Calculated properties

Crystal; Symmetry; System; Functional; Cell volume per atom [Å^3/atom]; experimental value
rock-salt KCl; Fm-3m; at 8 GPa; PW91; 25; KCl (Fm-3m) at ambient pressure: volume = 31.15 Å³/atom (diffraction)
hexagonal rubidium arsenide; -; +2% (0001) biaxial strain; PBE; 46; -